DFT results

formula  symmetry  case  theory  remark  IP [eV]  experimental value
ZB GaAs  -  (110) face, 6.0-Å-thick slab  HSE06@PBE  -  5.34  ionisation energy 5.47 eV ((110) face)
ordered Hg0.5Zn0.5S  R3m, No. 160  (11-20) face, 5.9-Å-thick slab  PBEsol  -  5.85  -
CdZn3S2Se2  P3m1, No. 156  (11-20) face, 10.0-Å-thick slab  revPBE  -  5.67  -
ilmenite-type ZnTiO3  R-3, No. 148  (0001) face, 18.8-Å-thick slab  LDA  -  6.83  -
NaGaO2  -  2D form  PBEsol  doubtful  1.75  -
Ga2AlAs3  Imm2  (010) surface, 6.0 Å film  optB88-vdW  -  5.40  -
In2AlP2Sb  Imm2, No. 44  (010) face, 8.5-Å-thick slab  PBE0@PBE  -  5.35  -
KLuF4  R-3m, No. 166  (11-20) face, 7.8-Å-thick slab  PBE  -  7.26  -
AgScS2  R3m, No. 160  (11-20) face, 7.5-Å-thick slab  PBEsol  -  5.82  -
Ga2AlP2As  Cm, No. 8  (010) face, 5.9-Å-thick slab  PBEsol  -  5.37  -
K2NaAlAs2  Ibam, No. 72  (010) face, 7.6-Å-thick slab  PBE  -  1.99  -
BN  Fmm2  sheet, 3 layers  rev-vdW-DF2  -  5.88  -
InAs  -  thin film exposing the (110) face, approximately 9 Å thick  PBE+D3(BJ)  -  4.89  -
1T-SnSe2  P-3m1, No. 164  2D form, 1L  LDA  -  6.10  -
Ga2SeS  P3m1  sheet, 2 layers  PBE+D3(BJ)  -  5.59  -
Pb3SnO4  Pm, No. 6  2D form, 1L  LDA  doubtful  5.26  -
Ba3SrF4I4  -  2D form  PBE+D3(BJ)  doubtful  6.79  -
tolbachite (CuCl2)  -  2D form, 4 ML  PBE0  -  8.37  -
Li2ScInO4  I-4m2, No. 119  (100) face, 4.2-Å-thick slab  PBE  -  5.31  -
ZnSnBi2  R3m, No. 160  (11-20) face, 4.6-Å-thick slab  r2SCAN  -  4.54  -
MgTiO3  -  thin film exposing the (0001) face, thickness of about 9 Å, with substitution of the outermost Mg by Sr  PBEsol  -  3.15  -
CdHgS2  Pmn21  (100) surface, 6.2 Å film  PBEsol  -  5.95  -
zinc-blende InSb  F-43m  (110) surface, 9.4 Å film  r2SCAN  -  4.79  ionisation energy 4.77 eV (single crystal, (110) face, 300 K, p-type, 5e14 cm-3, photoelectric emission)
4H-PbI2  P6_3mc, No. 186  2D form, 2 ML  RPBE+D3  -  6.18  -